DFT results

Calculations on InCrO3 (indium chromium oxide) (space group R-3, No. 148) with r2SCAN yield a maximum magnetic moment on an individual atom of 2.44 Bohr magnetons, a net magnetization of 0.00 T and an energetic preference for ferromagnetism over the lowest-lying alternative ordering of -2 meV per magnetic atom. When InCrO3 (Pnma) is measured, the ordered moment is 2.5 μB (for Cr, at 1.5 K, by neutron diffraction, on a polycrystal).
With r2SCAN+U, we obtain for AlCrV2O8 (aluminum chromium vanadium oxide) (space group C2/m, No. 12) a maximum magnetic moment on an individual atom of 2.32 Bohr magnetons, a net magnetization of 0.00 T and an energetic preference for ferromagnetism over the lowest-lying alternative ordering of -1 meV per magnetic atom.
Calculations on BaTiV2O6 (space group Cmc21) with r2SCAN+U yield a maximum magnetic moment on an individual atom of 1.47 Bohr magnetons, a net magnetization of 0.00 T and an energetic preference for ferromagnetism over the lowest-lying alternative ordering of -35 meV per magnetic atom.
Calculations on HoTm (space group P-6m2) with r2SCAN (remark: 4f moments left out) yield a maximum magnetic moment on an individual atom of 0.34 Bohr magnetons, a net magnetization of 0.22 T, an abs((N_↑ − N_↓)/(N_↑ + N_↓)) at EF of 1 % and an energetic preference for ferromagnetism over the lowest-lying alternative ordering of 6 meV per magnetic atom.
With r2SCAN+U, we obtain for MnFe2CrO6 (space group P1) a maximum magnetic moment on an individual atom of 3.87 Bohr magnetons, a net magnetization of 0.35 T and an energetic preference for ferromagnetism over the lowest-lying alternative ordering of -155 meV per magnetic atom.
Calculations on NdGdO3 (space group Pna21) with r2SCAN (remark: 4f moments left out) yield a maximum magnetic moment on an individual atom of 6.84 Bohr magnetons, a net magnetization of 0.00 T and an energetic preference for ferromagnetism over the lowest-lying alternative ordering of -1 meV per magnetic atom.
Calculations on Fe4CoAlSi4 (space group P4mm) with r2SCAN (remark: the magnetic order is undecided) yield a maximum magnetic moment on an individual atom of 0.64 Bohr magnetons, a net magnetization of 0.05 T, an abs((N_↑ − N_↓)/(N_↑ + N_↓)) at EF of 40 % and an energetic preference for ferromagnetism over the lowest-lying alternative ordering of 0.0 meV per magnetic atom.
Calculations on NdCuO3 (neodymium copper oxide) (space group R-3c, No. 167) with r2SCAN+U (remark: 4f moments left out) yield a maximum magnetic moment on an individual atom of 0.81 Bohr magnetons, a net magnetization of 0.00 T and an energetic preference for ferromagnetism over the lowest-lying alternative ordering of -202 meV per magnetic atom.